Calculated properties

At the r2SCAN+rVV10 level, a neutral Co interstitial in Co3Te4 (space group R-3m) (28-atom cell) shows a density of states within about 0.4 eV of the Fermi level of 0.603 states/eV per atom, a spin polarisation near the Fermi level of -20.41 %, a net spin moment of the cell of 11.34 μB and a largest spin moment on one atom of 1.702 μB.

At the AM05 level, beta-CuCNS (space group P63mc) shows a calculated widest gap near the Fermi level of 2.089 eV and a calculated gap between filled and empty levels of 2.089 eV. Experiment gives CuCNS (P63mc) a band gap of 3.6 eV.

At the r2SCAN+SOC level, PtIr5(100) surface (space group Cmmm) (7.7 Å film) (remark: doubtful: it includes the strain energy of another functional's geometry) shows a surface energy of 2.90 J/m2.

At the HISS+SOC level, RbIO3(100) surface (space group Pmn21) (12.6 Å film) (remark: doubtful: it includes the strain energy of another functional's geometry) shows a surface energy of 0.19 J/m2.

According to PET-OMat-S (machine-learned potential), Al4CoRh5 (space group P4/mmm) has a bulk modulus of 195 GPa.

According to r²SCAN, a neutral Se vacancy (site 2 of 3) in HgZn5S3Se3 (space group Pmm2) (24-atom cell) has a mean outward shift of the defect site's first shell of neighbours of -0.082 Å and a largest shift of a host atom of 0.855 Å.

At the EV93 level, Y2SrTe4(010) surface (space group Cmcm) (14.2 Å film) shows an ionization potential of 4.82 eV.

At the r2SCAN+D3(BJ) level, Bi2Ge2O7(110) surface (space group C2/m) (11.3 Å film) shows an electron affinity of 3.49 eV.

According to r2SCAN+rVV10, Ni3Pt(10-10) surface (space group R-3m) (4.5 Å film) has a magnetic moment of 0.76 μB/atom.

At the PBEsol level, Rh substituting for Pb in tetragonal PbTiO3 (space group P4mm) (1 in 8) shows a net spin moment of the cell of 1 μB and a largest spin moment on one atom of 0.537 μB.

At the HISS level, substitutional Se on the S site (site 4 of 6) in a sheet of Sb3AsS6 (1 in 18) (remark: doubtful: it relaxed to a cell whose proportions differ from the given one's by over 8%) shows a calculated widest gap near the Fermi level of 2.326 eV and a calculated gap between filled and empty levels of 2.326 eV.

At the HSE06 level, a neutral Ga vacancy (site 2 of 2) in ordered BaIn0.5Ga1.5 (space group Fmmm) (24-atom cell, from the pure elements) (remark: doubtful: it includes the strain energy of another functional's geometry) shows a formation energy of 1.62 eV.

At the LDA level, a neutral H vacancy in PdCs2H2 (space group Pnnm) (30-atom cell, from the pure elements) (remark: doubtful: it includes the strain energy of another functional's geometry) shows a formation energy of 1.63 eV.

According to LDA, CuAg3La4(110) surface (space group P4/mmm) (10.5 Å film) (remark: doubtful) has a density of states within about 0.2 eV of the Fermi level of 1.089 states/eV per atom.

At the HSE06 level, a (100) slab of AgBS2 (about 13 Å thick (on the ordered crystal's own axes), with Te for the outermost S) shows a calculated smallest direct gap of 1.958 eV.

At the HSE06 level, Na2KP(100) surface (space group Pmmn) (4.9 Å film) shows an electron affinity of 2.07 eV.

According to SG4, GaZn2AgSe4 (space group Pm) has a calculated gap between filled and empty levels of 0.148 eV.

At the TM level, a nanosheet of SbSe (space group C2/m) (1 layer) (remark: doubtful: it includes the strain energy of another functional's geometry) shows a formation energy of -0.07 eV/atom.

At the r2SCAN+D3(BJ) level, HgB24P10As10Sb5 (space group C2) (remark: doubtful: the moment doesn't fit the electron count, so bands are partly filled on this k-mesh) shows a largest spin moment on one atom of 0.069 μB.

At the vdW-DF-cx level, Cu2ScY(110) surface (space group P4/mmm) (9.4 Å film) (remark: doubtful: it includes the strain energy of another functional's geometry) shows a surface energy of 1.39 J/m2.

According to MACE-MPA-0 (machine-learned potential), substitutional Ti on the Nb site (site 2 of 2) in IrNb (space group Pmma) (1 in 12) has a substitution energy of -0.41 eV.

At the r2SCAN+rVV10 level, SnGeSeS (space group Pc) shows a mean distance from S to its 3 nearest neighbours of 2.542 Å and a mean distance from Se to its 3 nearest neighbours of 2.660 Å.

At the PBEsol level, the (100) surface of MgGa2GeN4 (space group I-42m) (6.9 Å film) shows a work function of 5.87 eV.

According to PET-OMat-S (machine-learned potential), substitutional Rh on the Co site (site 2 of 3) in Co2IrTi3 (space group P-3m1) (1 in 12) has a substitution energy of -0.57 eV.